C19H15NO6S4 (P-1): calculated and measured properties

Volume. Calculations give 10.83 Å³/atom with rVV10. In the lab it is 11.40 Å³/atom (300 K, diffraction).